Calculated properties

| Compound | Symmetry | System | Method | Remark | Result | lab value |
|---|---|---|---|---|---|---|
| TiHf₂CN₂ | P-3m1 | - | GGA-PBEsol | - | crystal density 11.21 g cm⁻³; avg. NN distance rNN 2.211 angstrom; unit-cell parameter a 3.154 angstrom; lattice parameter c 7.650 angstrom; avg. NN distance at the Hf site (6 neighbors) 2.250 angstrom | - |
| HfSeS | P3m1 | - | vdW-DF2 | - | average electron effective mass 0.65 mₑ | - |
| Sc₂ZnO₄ | R3m | - | GGA-PBEsol | - | unit-cell parameter a 3.366 angstrom; lattice parameter c 26.02 angstrom; crystal density 4.277 g cm⁻³; avg. NN distance rNN 2.011 angstrom | - |
| MnFeNi₂ | Pmmm | - | GGA-PBE | - | D(E) averaged from about 0.2 eV below to about 0.2 eV above EF 0.860 states/eV per atom; degree of spin polarisation around EF -49.68 %; maximum site-projected spin moment 3.332 μ_B | - |
| SrAgSeBr | P4/nmm | - | GGA-PBE | - | hole effective mass mh* harmonically averaged over directions 0.548 mₑ | - |
| TaNbN2 | Imm2 | - | GGA-PBEsol | without LO-TO splitting | top zone-centre optical mode 595 1/cm | - |
| Na₂Zn₃Te₄ | P-43m | +1% biaxial strain in the (111) plane | LDA | - | computed minimum direct band gap 0.871 eV | - |
| VS₂ (vanadium(IV) sulfide) | P-3m1 | - | LDA | - | D(E) averaged from about 0.2 eV below to about 0.2 eV above EF 0.686 states/eV per atom; avg. Fermi velocity vF 3.421 10⁵ m/s | - |
| B2 TiRu | - | - | GGA-PBEsol | - | atomic volume 14.1 Å³ per atom | volume 14.47 Å³/atom (diffraction) |
| YInAl₂N₄ | Pmmm | - | GGA-PBEsol | - | E_form -0.77 eV per atom | - |
| MnCoAs | P4/nmm | - | PET-OMat-S (machine-learned potential) | - | bulk modulus 100 GPa | - |
| YNaOS | P3m1 | on the lattice of YAgOS | SevenNet-l3i5 (machine-learned potential) | - | lowest optical phonon frequency at Γ (imaginary shown as negative) -212.9 1/cm | - |
| Mg2CdZnO4 | I4/mmm | - | MACE-MPA-0 (machine-learned potential) | - | E_form -1.97 eV per atom | - |
| Hf₂Zr₂CN₃ | Imm2 | - | GGA-PBE | - | D(E) averaged from about 0.2 eV below to about 0.2 eV above EF 0.268 states/eV per atom | - |
| CdCr₂Te₄ | Fd-3m | - | SevenNet-l3i5 (machine-learned potential) | - | E_form -0.32 eV per atom | - |
| CdCuSn₂O₆ | R3 | - | MACE-MPA-0 (machine-learned potential) | without LO-TO splitting | top zone-centre optical mode 552 1/cm | - |
| IrSb₃ (iridium triantimonide) | Im-3 | +1.6% uniaxial strain along [111] | r²SCAN | - | elastic strain energy 3.127 meV per atom; stress along the uniaxial loading direction (positive for tension) 2.465 GPa | - |
| ordered Ba₀.₅Sr₀.₅Hf₀.₅Ti₀.₅O₃ | P4₂/mmc | - | SevenNet-l3i5 (machine-learned potential) | - | bulk modulus 163 GPa | - |
| fcc iridium | - | at 1.5 GPa | GGA-PBE | - | D(E) averaged from about 0.2 eV below to about 0.2 eV above EF 0.967 states/eV per atom; avg. Fermi velocity vF 7.548 10⁵ m/s; intraband plasma frequency ωp (isotropic average) 10.41 eV; orientation-averaged ρλ product 3.739 10⁻¹⁶ Ω m² | Ir (Fm-3m): product of resistivity and mean free path 3.8 10⁻¹⁶ Ω m² (film, 295 K, by Fuchs' model, Fuchs-Sondheimer fit of resistivity against thickness) |
| MnFeNiAl | F-43m | - | GGA-PBEsol | - | unit-cell parameter a 5.660 angstrom; crystal density 7.196 g cm⁻³; avg. NN distance rNN 2.451 angstrom | - |
| FeSi (iron monosilicide) | Pm-3m | - | SevenNet-l3i5 (machine-learned potential) | - | E_form -0.49 eV per atom | FeSi (FeSi type, P213): formation enthalpy -19.2 kcal/mol |
| LiSb₂ | Cmcm | +1.5% biaxial strain in the (100) plane | GGA-PBEsol | - | unit-cell parameter a 3.989 angstrom; b 16.95 angstrom; lattice parameter c 4.236 angstrom; crystal density 5.809 g cm⁻³; avg. NN distance rNN 2.974 angstrom; smallest first-neighbour distance of lithium 2.915 angstrom | - |
| ordered Zn₀.₂₅Cd₀.₇₅Te | P-43m | -3.6% uniaxial strain along [110] | GGA-PBE | - | lowest optical phonon frequency at Γ (imaginary shown as negative) -57.65 1/cm | - |
| face-centered cubic gold | - | - | GGA-PBEsol | - | D(E) averaged from about 0.2 eV below to about 0.2 eV above EF 0.277 states/eV per atom; avg. Fermi velocity vF 13.72 10⁵ m/s | - |
| AuPdNi2 | I-4m2 | - | PET-OMat-S (machine-learned potential) | - | E_form 0.05 eV per atom | - |
| orthorhombic platinum monosilicide | Pnma | +3% biaxial strain in the (001) plane | PET-OMAD-S (machine-learned potential) | - | elastic strain energy 21.05 meV per atom; mean in-plane stress (negative in compression) 7.052 GPa | - |
| AuTeI | P2₁/c | - | GLLB-SC | - | computed minimum direct band gap 1.484 eV | optical gap 0.9 eV (approximate value, spectral reflectance) |
| BaPbZr₂O₆ | Amm2 | at 6 GPa | GGA-PBEsol | - | computed minimum direct band gap 3.791 eV | - |
| ordered W₀.₅Mo₀.₅S₁.₅Te₀.₅ | P3m1 | -4.5% biaxial strain in the (0001) plane | PBE+D3(BJ) | - | elastic strain energy 68.89 meV per atom; mean in-plane stress (negative in compression) -14.00 GPa | - |
| TiSiC₂ | P6₃mc | +3% uniaxial strain along [0001] | GGA-PBE | - | mean strain normal to the load axis -0.578 % | - |
| ordered BiTe₀.₅Se₀.₅ | P3m1 | - | MACE-MPA-0+D3(BJ) (machine-learned potential) | - | E_form -0.30 eV per atom | - |
| ordered HfSn₀.₅Ge₀.₅O₄ | Immm | -1.2% uniaxial strain along [100] | SevenNet-l3i5+D3(BJ) (machine-learned potential) | - | elastic strain energy 1.765 meV per atom; stress along the uniaxial loading direction (positive for tension) -4.015 GPa | - |